Simulation summary

wurtzite AlSb (P63mc) / r2SCAN meta-GGA / static relative permittivity: 11.3; vs lab value: AlSb (F-43m): static permittivity 11 (300 K)
ordered Si$_{1.5}$Ge$_{0.5}$C (P3m1, trigonal) / DFT (PBEsol) / formation energy: 0.04 eV atom⁻¹
rutile TiO2 (P42/mnm), +2.4% biaxial strain in the (110) plane / PW91 / computed bandgap energy: 1.75 eV; vs lab value: unstrained TiO2 (rutile, P42/mnm): band gap 3.0 eV (direct)
rock-salt ZrN (Fm$\bar{3}$m, cubic), -0.8% axial strain in the [110] direction / rev-vdW-DF2 / lowest q = 0 optical phonon frequency ν$_{opt}$ (minus sign if imaginary): 490.9 cm-1
Sr$_2$ScTaO$_6$ (C2/c, monoclinic) / r2SCAN+D3(BJ) (remark: doubtful) / harmonic average of the effective mass of holes over crystal directions: 1.962 m_0
WReS$_2$Se$_2$ (P$\bar{6}$m2, hexagonal), under 2 GPa pressure / DFT-LDA / net magnetic moment μ: 0.00 μ_B/atom
La$_2$ScAlO$_6$ (P4/mmm, tetragonal), under 7.5 GPa pressure / r2SCAN meta-GGA (remark: doubtful: two programs disagree under PBEsol) / lowest q = 0 optical phonon frequency ν$_{opt}$ (minus sign if imaginary): -98.85 cm-1
InAl2BP4 (P3m1), +0.75% uniaxial strain along [0001] / PET-OMAD-S (machine-learned potential) / average volume per atom: 19.4 Å³/atom
SrCaHf2O6 (P4/mmm) / DFT (PBEsol) (remark: doubtful) / formation energy: -3.37 eV atom⁻¹
AuPbAlAs2 (Pmmm) / DFT-LDA / DOS near E$_F$ (about ±0.2 eV): 0.344 states/eV per atom
HgClI (P$\bar{4}$m2, tetragonal) / PET-OMat-S+D3(BJ) (machine-learned potential) / lowest q = 0 optical phonon frequency ν$_{opt}$ (minus sign if imaginary): 11.43 cm-1
ordered Hg$_{0.5}$Zn$_{0.5}$Ga$_2$S$_4$ (C2, monoclinic), under 3 GPa pressure / DFT (PBE) / average volume per atom: 20.9 Å³/atom
Mg4PbP2As2 (P4/mmm) / r2SCAN meta-GGA / average volume per atom: 24.5 Å³/atom
FeSi-type RuSi (P2$_1$3, cubic), biaxially strained by +0.75% in the (001) plane / DFT (PBEsol) / lowest q = 0 optical phonon frequency ν$_{opt}$ (minus sign if imaginary): 161.3 cm-1
TiVO4 (P-421m) / DFT (PBEsol) / formation energy: -2.75 eV atom⁻¹
PdPtNi$_2$O$_4$ (C2/m, monoclinic) / rSCAN / DOS near E$_F$ (about ±0.2 eV): 0.650 states/eV per atom
MgZnSSe (P3m1), at 1.5 GPa / GLLB-SC / electron effective mass m*: 0.22 m_0
InCu3O2 (Pmma) / SevenNet-0 (machine-learned potential) / bulk modulus: 75 GPa
MgZnO2 (P3m1) / WC / computed bandgap energy: 1.44 eV; vs lab value: MgZnO2 (alloy, P63mc): band gap 4.5 eV (film)
hexagonal ZnS, +2.25% axial strain in the [0001] direction / PET-OMat-S+D3(BJ) (machine-learned potential) (remark: without LO-TO splitting) / top zone-centre optical mode: 326 cm-1; vs lab value: unstrained ZnS (F-43m): highest zone-centre phonon 277.5 cm⁻¹ (16 K, Raman scattering)
Tl3AsS3 (R3m) / revPBE / computed bandgap energy: 0.83 eV
ordered Al$_{0.25}$In$_{0.75}$P$_{0.25}$Sb$_{0.75}$ (R3m, rhombohedral) / PET-OMat-S+D3(BJ) (machine-learned potential) / bulk modulus: 49 GPa
Nd$_2$VCrO$_6$ (P4/mmm, tetragonal), under 8 GPa pressure / DFT (PBE) / lattice parameter a: 3.816 Å / unit cell dimension c: 7.626 Å / crystal density: 7.290 g/cm³ / average nearest-neighbor distance: 2.058 Å / min. Nd–1NN distance: 2.667 Å / longest Nd bond length in the first coordination shell: 2.728 Å
CSiO$_4$ (I4$_1$md, tetragonal), -2.4% axial strain in the [110] direction / mBJ / electron effective mass m*: 0.49 m_0